r2SCAN+rVV10 predicts that Ga₃AlO₆ (Pna2₁) has an energy of formation of -2.43 eV/atom. a learned potential, on a structure that the potential relaxed and DFT didn't gives Nb₂B₂Sb (Pmmn) a volume by a learned potential, on a structure that it relaxed and DFT didn't of 14.18 Å³ per atom, a formation energy by a learned potential, on a structure that it relaxed and DFT didn't of -0.568 eV per atom and an energy above rivals by a learned potential, on a structure that it relaxed and DFT didn't of 133 meV per atom. r²SCAN gives Mg₂Pt₃O₈ (P4₃32) a bulk modulus of 135 GPa. r²SCAN predicts that Y₄Sc₃S₈ (R3̄m) has an energy of formation of -2.26 eV/atom. PBEsol predicts that Ti₃₉S₄₀ (Cm) has a shear modulus of 108 GPa and a Young's modulus of 262 GPa. r²SCAN predicts that InAlO₂ (R3̄m) has a shear modulus of 102 GPa and a Young's modulus of 254 GPa. HSE06 predicts that lutetium digermanate (C2/m) has a volume of 13.7 Å³/atom. Measurements on Lu2Ge2O7 (P41212) find a volume of 12.43 Å³/atom (diffraction). r²SCAN predicts that ScGeSe (P4/nmm) has a bulk modulus of 84 GPa. r²SCAN predicts that Cu in dilute solid solution in Ta₂W₇ (P1̄) has a heat of solution of Cu of 1.86 eV, a heat of solution of Cu at saturation of 1.86 eV, a change of volume by one atom of Cu of -4.2 Å³ and an excess of the heat at saturation over that from the element of 0.00 eV. r2SCAN+rVV10 predicts that Y₂CuSi (R3m) has a largest atomic moment of 0.11 μB, a magnetisation of 0.01 T, a size of the spin polarisation at Fermi level of 4 % and a lead of parallel spins over the best other order of 29 meV per magnetic atom. r²SCAN predicts that the (010) surface of MgSnP2 (Pna21) has an ionization energy of 5.66 eV. HSE06 gives barium metatantalate (Fm3̄m) a volume of 14.1 Å³/atom. r²SCAN predicts that Ni₂BiSb (P6̄m2) has a volume of 18.2 Å³/atom. r2SCAN+rVV10 predicts that Ta₃SbSe₃ (P6₃/m) has a shear modulus of 42 GPa and a Young's modulus of 109 GPa. r2SCAN+rVV10 predicts that Ni₂Se₃ (P3̄1c) has an energy of formation of -0.34 eV/atom. r²SCAN predicts that ZrCu₂Zn₃ (P6/mmm) has a shear modulus of 72 GPa and a Young's modulus of 183 GPa. r2SCAN+rVV10 gives SrBiO₂Cl (Cmcm) a volume of 19.6 Å³/atom. r2SCAN+rVV10 predicts that SnSi9 (P-1) has a shear modulus of 62 GPa and a Young's modulus of 151 GPa. r2SCAN+rVV10 predicts that BaY₂Hf₄Se₁₂ (C2/m) (element: Se) has an energy of a vacancy of Se in a face of 4.21 eV. evGW0 from r2SCAN gives Li₂HgSn₂F₁₂ (R3̄) a least direct gap by evGW0 of 7.58 eV. r2SCAN+U gives BaPb₂F₆ (I4/mmm) a calculated least direct gap of 5.14 eV. r²SCAN gives potassium hexafluoroarsenate(V) (R3̄m) a net moment of 0.00 μB/atom. r2SCAN+rVV10 gives SiB₆CP₆ (R3m) an energy of formation of -0.43 eV/atom. PBEsol predicts that the RbIn₃₁ (301) surface (I4/mmm) has a surface energy of 0.40 J/m2. r2SCAN with spin-orbit coupling predicts that Hg₂Al₄GeSiAs₈ (Pm) has a band gap with spin-orbit coupling in r2SCAN of 1.10 eV. r²SCAN gives TiCo6Al (Fm-3m) a density of 7.72 g/cm³, an energy above competing phases of 166 meV/atom, a cohesive energy of 4.72 eV/atom and a states at Fermi level of 0.55 per eV per atom. r2SCAN+rVV10 gives Nb4SeS (P4mm) a net moment of 0.00 μB/atom. r²SCAN gives NaCaBiMoO6 (P21) a density of 4.73 g/cm³, an energy above competing phases of 32 meV/atom and a cohesive energy of 5.05 eV/atom. r²SCAN predicts that Sc₂Pt₆B (Fm3̄m) has a net moment of 0.00 μB/atom. r²SCAN predicts that the (0001) surface of Rh5Pt2 (R-3m) (remark: on (0001), nearest to Pt) has a barrier to splitting gaseous H2 in r2SCAN of 0.05 eV. r2SCAN+rVV10 gives Ta₁₂W₄InSe₇ (P4mm) a net moment of 0.00 μB/atom. r²SCAN gives Li₁₁Nb₄O₁₆ (Cm) (remark: the magnetic order is undecided) a net moment of 0.03 μB/atom.